Calculated properties

Calculations on tetragonal SrLaMnO4 [I4mm, tetragonal] with r²SCAN yield a volume of 13 Å³/atom. Calculations on orthorhombic HgSi2O5 [Cmm2, orthorhombic] with r²SCANh yield a volume of 15 Å³/atom. Calculations on Mn4F15 [C2] with r²SCAN+rVV10 yield a volume of 12 Å³/atom. Calculations on monoclinic Os3Sb2As4 [P21/c, monoclinic] (spin-restricted) with r²SCAN yield a volume of 19 Å³/atom. With r²SCAN, we obtain for MnMo2N3 [P63/mcm] a volume of 10 Å³/atom. Calculations on monoclinic RhAs2O6 [C2/m, monoclinic] with r²SCAN yield a volume of 10 Å³/atom. With r²SCAN+rVV10, we obtain for tetragonal LaThBi [I4/mmm, tetragonal] a volume of 33 Å³/atom. Calculations on Ag4P2O7 [Fmm2] with r²SCAN yield a volume of 15 Å³/atom. Calculations on monoclinic CsCu4Se4 [P21/m, monoclinic] with r²SCAN+rVV10 yield a volume of 25 Å³/atom. With r²SCAN+rVV10, we obtain for monoclinic PbTh2O5 [C2/m, monoclinic] a volume of 16 Å³/atom. With r²SCAN, we obtain for triclinic Cu3Ni2O5 [P1, triclinic] a volume of 10 Å³/atom. With r²SCAN+rVV10, we obtain for tetragonal NaAlGeSe4 [I-4, tetragonal] a volume of 26 Å³/atom. Calculations on hexagonal KHgTl [P63/mmc, hexagonal] with r²SCAN yield a volume of 32 Å³/atom. With GGA-PBE, we obtain for trigonal Li2HfN2 [P-3m1, trigonal] a volume of 10 Å³/atom. With r²SCAN+rVV10, we obtain for monoclinic NaAgAl2S4 [Pc, monoclinic] a volume of 22 Å³/atom. With r²SCAN+rVV10, we obtain for orthorhombic K2OsTaO6 [Imma, orthorhombic] a volume of 14 Å³/atom. With GGA-PBE, we obtain for orthorhombic Cs2PtAs2 [Cmcm, orthorhombic] a volume of 36 Å³/atom. With r²SCAN, we obtain for orthorhombic ordered Cs0.5Rb0.5CuO [Immm, orthorhombic] a volume of 23 Å³/atom. With r²SCAN+rVV10, we obtain for tetragonal AgMn3Se4 [I-42m, tetragonal] a volume of 25 Å³/atom. Calculations on TaMn [Pm-3m] with r²SCAN yield a volume of 14 Å³/atom. With r²SCAN+rVV10, we obtain for orthorhombic Ag2TiO3 [Imm2, orthorhombic] a volume of 12 Å³/atom. In experiments on Ag2TiO3 (C2/c), the volume is 13.18 Å³/atom (diffraction). With r²SCAN+U, we obtain for orthorhombic FeSbO4 [Pnc2, orthorhombic] a volume of 11 Å³/atom. Calculations on tetragonal Mg2BeP2 [I-42d, tetragonal] with HSE yield a volume of 16 Å³/atom. Calculations on hexagonal ZnBr2 [P63mc, hexagonal] with r²SCAN+rVV10 yield a volume of 25 Å³/atom. Measurements on ZnBr2 (I41/acd) find a volume of 29.42 Å³/atom (diffraction).